Simulation summary

With r2SCAN+U, we obtain for CuV5O12 (space group C2) a net moment of 0.11 μB per atom.
With r2SCAN+rVV10, we obtain for Y<sub>6</sub>As<sub>5</sub>Te (space group C2/m) a density of 5.70 g/cm³, an energy above competing phases of 0 meV/atom, a cohesive energy of 5.48 eV/atom and a states at Fermi level of 0.17 per eV per atom.
Calculations on Y<sub>2</sub>Te<sub>4</sub>O<sub>11</sub> (space group C2/c) with an optimally tuned hybrid with spin-orbit coupling yield a theoretical band gap of 5.19 eV.
Experiment gives ScCuS2 (P3m1) a band gap of 1.8 eV (optical absorption). Calculations on ScCuS<sub>2</sub> (space group P3m1) with r²SCAN yield a theoretical band gap of 1.09 eV.
With r2SCAN+rVV10, we obtain for neutral V<sub>Mg</sub> in Bi<sub>4</sub>Mg<sub>2</sub>Ba<sub>3</sub> (space group C2/m) (Mg-rich) a defect formation energy of 2.31 eV.
With r²SCAN, we obtain for icosahedral boron arsenide (B<sub>6</sub>As) a net moment of 0.00 μB per atom.
Calculations on NbTaO<sub>4</sub> (space group C2/m) with r²SCAN yield a theoretical band gap of 0.28 eV.
Calculations on CrNi<sub>2</sub>Se<sub>4</sub> (space group Cm) with r²SCAN yield an energy of formation of -0.49 eV per atom.